| compound | symmetry | case | functional | remark | result | experiment |
|---|---|---|---|---|---|---|
| triclinic GaPSSe3 | P1 | (001)-plane biaxial strain: +1% | r²SCAN | - | volume per atom 26 A^3/atom | - |
| tetragonal Ir3Ga2Al | P4/mmm | (001)-plane biaxial strain: +0.75% | LDA | - | volume per atom 14 A^3/atom | - |
| BaCu2TiTe3Se | P1 | - | PET-OMat-S (machine-learned potential) | - | compression modulus 27 GPa | - |
| tetragonal CdHg2Zn2Te5 | I-4m2 | - | MACE-MPA-0 (machine-learned potential) | without LO-TO splitting | highest-frequency Γ mode without LO–TO splitting 162 cm^-1 | - |
| hexagonal YLuAl6 | P-6m2 | - | PBEsol | - | ΔE_f -0.4 eV atom⁻¹ | - |
| Co5In3 | Im-3m | - | PBEsol | - | compression modulus 160 GPa | - |
| triclinic FrCsBr2Cl2 | P-1 | - | PBEsol | - | direction-averaged optical dielectric constant 3.332; directionally averaged long-wavelength refractive index 1.825 | - |
| L12 HfPt3 | Pm-3m | -2.25% biaxial strain in the (001) plane | SevenNet-0 (machine-learned potential) | - | E_strain 12.88 meV/atom; average in-plane normal stress (+ tensile, − compressive) -5.875 GPa | - |
| orthorhombic Ca2CdAsSb | Cmc2_1 | fixed Ca2MgAsSb cell | r²SCAN | doubtful | static relative permittivity 17 | - |
| tetragonal Li2HgS2 | I4/mmm | - | PET-OMat-S (machine-learned potential) | without LO-TO splitting | highest-frequency Γ mode without LO–TO splitting 355 cm^-1 | - |
| tetragonal LaCu2BiO2Se2 | P4mm | - | r²SCAN | doubtful | m_h* (harmonic average over directions) 1.020 m_0 | - |
| Cu3Au-type MnNi3 | - | - | HSE12s | - | volume per atom 12 A^3/atom | volume = 11.60 Å³/atom (diffraction) |
| AuPS2 | Pm | - | rVV10 | doubtful | m_h* (harmonic average over directions) 0.959 m_0 | - |
| A-type Y2O3 | P-3m1 | +0.75% strain applied along the [1-100] axis | r²SCAN | - | wavenumber of the lowest-lying optical phonon at the Brillouin zone centre (negative if imaginary) 141.0 cm^-1; lattice thermal conductivity (κ_xx + κ_yy + κ_zz)/3 at room temperature 6.048 W m-1 K-1; phonon thermal conductivity κ_ph in the plane normal to c at room temperature 6.065 W m-1 K-1; κ_L,c(300 K) 6.013 W m-1 K-1; isotropic average of the lattice thermal conductivity tensor at room temperature in the absence of isotopic disorder 6.050 W m-1 K-1 | unstrained Y2O3 (Ia-3): thermal conductivity = 13.4 W/(m K) (single crystal, 298 K), thermal conductivity = 12.8 W/(m K) (295 K); unstrained Y2O3 (cubic, Ia-3): thermal conductivity = 13.4 W/(m K) (single crystal) |
| tetragonal MgAg2SiTe4 | I-42m | (100)-plane biaxial strain: -2% | HSE06 | - | theoretical minimum direct band gap 1.374 eV; E_strain 3.484 meV/atom; average in-plane normal stress (+ tensile, − compressive) -0.893 GPa | - |
| tetragonal Sn13C | I-4m2 | - | r²SCAN | - | volumetric mass density 5.729 g/cc; average nearest-neighbor distance 2.732 Å; cell length a 4.486 Å; c 44.80 Å; ⟨d⟩ from the Sn site to its 4 NNs 2.786 Å | - |
| HfTaAl2 | P4/mmm | - | PBEsol | without LO-TO splitting | highest-frequency Γ mode without LO–TO splitting 318 cm^-1 | - |
| orthorhombic Sc2Ga3N5 | Imm2 | - | PBEsol | - | compression modulus 166 GPa | - |
| hexagonal AlZrSiN | P6_3mc | fixed AlTiSiN cell | MS2 | doubtful: the average over energy may be far from the value at the Fermi level itself, and can even change the other way | near-Fermi-level density of states (DOS, window half-width ≈ 0.2 eV) 0.519 states/eV per atom | - |
| monoclinic Sr4ZnCuO6 | C2/m | - | AM05 | - | net spin moment 0.1 μB per atom | - |
| Al4AsSb3 | Amm2 | - | revTPSS | - | ΔE_f -0.2 eV atom⁻¹ | - |
| TaP | I41md | -1.6% uniaxial strain along [110] | r²SCAN | - | average lateral strain 0.408 % | - |
| orthorhombic ZrGeO4 | Cmmm | biaxially strained by -2.25% in the (010) plane, cell otherwise fixed | mBEEF | - | E_strain 29.52 meV/atom; average in-plane normal stress (+ tensile, − compressive) -16.71 GPa | - |
| cubic ScNiAs | F-43m | (001)-plane biaxial strain: -1.5% | AM05 | - | E_strain 5.781 meV/atom; average in-plane normal stress (+ tensile, − compressive) -3.932 GPa | - |
| orthorhombic BeGePAs | I2_12_12_1 | - | HSE06 | - | highest zone-center phonon frequency of the computed cell 583.6 cm^-1 | - |
| monoclinic Mg2Ge2PSb3 | C2 | - | r²SCAN+D3(BJ) | doubtful | electron effective mass m* 0.29 m_0 | - |
| monoclinic Sr2Zn3CdO6 | C2 | - | PBEsol | doubtful | direction-averaged optical dielectric constant 4.894; directionally averaged long-wavelength refractive index 2.212 | - |
| trigonal LaPbSbO6 | P312 | - | PBEsol | - | electron effective mass m* 0.49 m_0 | - |
| tetragonal Zr2ReRh | P4/mmm | fixed Zr2FeRh cell | r²SCAN | - | wavenumber of the lowest-lying optical phonon at the Brillouin zone centre (negative if imaginary) 128.6 cm^-1 | - |
| monoclinic Ba2Cu2HfSe4S | Cm | - | PBEsol | - | transverse acoustic velocity v_T in polycrystalline form 2.043 km s⁻¹; θ_D from elastic constants 236.6 K | - |
| InGaSb2 | P-4m2 | +3.6% shear strain between [110] and [001] | r²SCAN+D3(BJ)+SOC | - | E_strain 4.127 meV/atom; σ_shear 1.194 GPa | - |
| orthorhombic TaVIr2O8 | Immm | (001)-plane biaxial strain: +1% | AM05 | - | theoretical bandgap 0.0 eV | - |